First-principles data

At the r2SCAN level, Ta6CaCs2Cl18 in R-3 shows a high-frequency dielectric constant ε∞ of 3.97, an ε_ionic of 2.66, an index of refraction (n) of 1.99, a n_max − n_min of 0.006, a reflectivity below the band gap of 0.110 and an electronic polarisability of 80.6 Å³ per formula unit. According to r2SCAN, Tm2OS2 in P2_1/c has a high-frequency dielectric constant ε∞ of 5.77, an ε_ionic of 10.6, an index of refraction (n) of 2.40, a n_max − n_min of 0.087, a reflectivity below the band gap of 0.170 and an electronic polarisability of 13.4 Å³ per formula unit. According to HSE06, CoF2 in Fm-3m has a high-frequency dielectric constant ε∞ of 2.62, an index of refraction (n) of 1.62, a n_max − n_min of 0.000, a reflectivity below the band gap of 0.056 and an electronic polarisability of 2.59 Å³ per formula unit. In the lab, CoF2 (P42/mnm) shows a refractive index of 1.547 (at 589 nm, greatest principal value). In the lab, CoF2 (rutile, P42/mnm) shows an electronic permittivity of 2.25 (single crystal, in the basal plane, 300 K, infrared reflectivity). At the HSE06 level, CaGeIrO6 in P-31c shows a high-frequency dielectric constant ε∞ of 5.41, an index of refraction (n) of 2.33, a n_max − n_min of 0.566, a reflectivity below the band gap of 0.159 and an electronic polarisability of 15.8 Å³ per formula unit. According to r2SCAN, CaSrSi2P4 in I-4 has a high-frequency dielectric constant ε∞ of 8.59, an ε_ionic of 9.50, an index of refraction (n) of 2.93, a n_max − n_min of 0.180, a reflectivity below the band gap of 0.241 and an electronic polarisability of 30.6 Å³ per formula unit. According to r2SCAN, BaSc2F8 in C2/m has a high-frequency dielectric constant ε∞ of 2.69, an ε_ionic of 9.31, an index of refraction (n) of 1.64, a n_max − n_min of 0.033, a reflectivity below the band gap of 0.059 and an electronic polarisability of 11.6 Å³ per formula unit. According to r2SCAN+U and HSE06, MnSiON in Pca2_1 has a high-frequency dielectric constant ε∞ of 5.70, an ε_ionic of 5.24, an index of refraction (n) of 2.39, a n_max − n_min of 0.141, a reflectivity below the band gap of 0.168 and an electronic polarisability of 7.87 Å³ per formula unit. At the HSE06 level, rhombohedral ScF3 in R-3c shows a high-frequency dielectric constant ε∞ of 2.04, an index of refraction (n) of 1.43, a n_max − n_min of 0.002, a reflectivity below the band gap of 0.031 and an electronic polarisability of 3.92 Å³ per formula unit. Experiment gives ScF3 (Pm-3m) a refractive index of 1.401 (at 589 nm). According to r2SCAN and r2SCAN+rVV10, LiBrO4·3H2O in P6_3mc has a high-frequency dielectric constant ε∞ of 2.46, an ε_ionic of 2.94, an index of refraction (n) of 1.57, a n_max − n_min of 0.052, a reflectivity below the band gap of 0.049 and an electronic polarisability of 10.7 Å³ per formula unit. At the HSE06 level, sulvanite Cu3NbSe4 in P-43m shows a high-frequency dielectric constant ε∞ of 6.25, an index of refraction (n) of 2.50, a n_max − n_min of 0.000, a reflectivity below the band gap of 0.184 and an electronic polarisability of 27.6 Å³ per formula unit. According to HSE06, BiSnF5 in C2/c has a high-frequency dielectric constant ε∞ of 2.79, an index of refraction (n) of 1.67, a n_max − n_min of 0.079, a reflectivity below the band gap of 0.063 and an electronic polarisability of 12.5 Å³ per formula unit. At the HSE06 level, SnAg3F7 in Cm shows a high-frequency dielectric constant ε∞ of 2.66, an index of refraction (n) of 1.63, a n_max − n_min of 0.008, a reflectivity below the band gap of 0.057 and an electronic polarisability of 13.3 Å³ per formula unit. At the r2SCAN level, BiSrSbO6 in P-31c shows a high-frequency dielectric constant ε∞ of 3.67, an ε_ionic of 6.15, an index of refraction (n) of 1.92, a n_max − n_min of 0.264, a reflectivity below the band gap of 0.099 and an electronic polarisability of 15.4 Å³ per formula unit. According to HSE06, WMoTe4 in Cmm2 has a high-frequency dielectric constant ε∞ of 13.7, an index of refraction (n) of 3.71, a n_max − n_min of 1.484, a reflectivity below the band gap of 0.331 and an electronic polarisability of 30.5 Å³ per formula unit. According to r2SCAN, kesterite ZnAg2GeS4 in I-4 has a high-frequency dielectric constant ε∞ of 6.48, an ε_ionic of 2.73, an index of refraction (n) of 2.55, a n_max − n_min of 0.055, a reflectivity below the band gap of 0.190 and an electronic polarisability of 26.5 Å³ per formula unit. At the r2SCAN and r2SCAN+rVV10 level, CdTe in P6422 shows a high-frequency dielectric constant ε∞ of 9.92, an ε_ionic of 7.79, an index of refraction (n) of 3.15, a n_max − n_min of 0.346, a reflectivity below the band gap of 0.268 and an electronic polarisability of 11.0 Å³ per formula unit. In the lab, CdTe (F-43m) shows a refractive index of 2.67 (infrared). In the lab, CdTe (zincblende, F-43m) shows an electronic permittivity of 7.18. According to r2SCAN, InAs3O9 in Cc has a high-frequency dielectric constant ε∞ of 3.02, an ε_ionic of 3.66, an index of refraction (n) of 1.74, a n_max − n_min of 0.029, a reflectivity below the band gap of 0.072 and an electronic polarisability of 18.3 Å³ per formula unit. At the HSE06 level, In2Ti2O7 in C2/m shows a high-frequency dielectric constant ε∞ of 3.91, an index of refraction (n) of 1.98, a n_max − n_min of 0.084, a reflectivity below the band gap of 0.108 and an electronic polarisability of 17.7 Å³ per formula unit. According to r2SCAN and r2SCAN+rVV10, MgSb4Se7 in C2/m (remark: has imaginary modes) has a high-frequency dielectric constant ε∞ of 16.4, an index of refraction (n) of 4.05, a n_max − n_min of 1.365, a reflectivity below the band gap of 0.365, an electronic polarisability of 64.4 Å³ per formula unit and an ωLO,max of 298 1/cm. According to HSE06, AuBa2P in R3m has a high-frequency dielectric constant ε∞ of 8.25, an index of refraction (n) of 2.87, a n_max − n_min of 0.261, a reflectivity below the band gap of 0.234 and an electronic polarisability of 24.2 Å³ per formula unit. According to HSE06, Cd(OH)2 in P-3m1 has a high-frequency dielectric constant ε∞ of 3.06, an index of refraction (n) of 1.75, a n_max − n_min of 0.124, a reflectivity below the band gap of 0.074 and an electronic polarisability of 4.71 Å³ per formula unit. In experiments on it, the refractive index is 1.7 (at 589 nm, along c). At the r2SCAN level, V2ZnBaO7 in P2_1/c shows a high-frequency dielectric constant ε∞ of 3.73, an ε_ionic of 7.85, an index of refraction (n) of 1.93, a n_max − n_min of 0.142, a reflectivity below the band gap of 0.101 and an electronic polarisability of 17.8 Å³ per formula unit. According to r2SCAN, Ba3In2P4O16 in P2_1/c has a high-frequency dielectric constant ε∞ of 2.94, an ε_ionic of 7.21, an index of refraction (n) of 1.72, a n_max − n_min of 0.015, a reflectivity below the band gap of 0.069 and an electronic polarisability of 33.2 Å³ per formula unit. At the r2SCAN level, YPb2SbO6 in C2/c shows a high-frequency dielectric constant ε∞ of 5.12, an ε_ionic of 37.7, an index of refraction (n) of 2.26, a n_max − n_min of 0.019, a reflectivity below the band gap of 0.150 and an electronic polarisability of 20.0 Å³ per formula unit.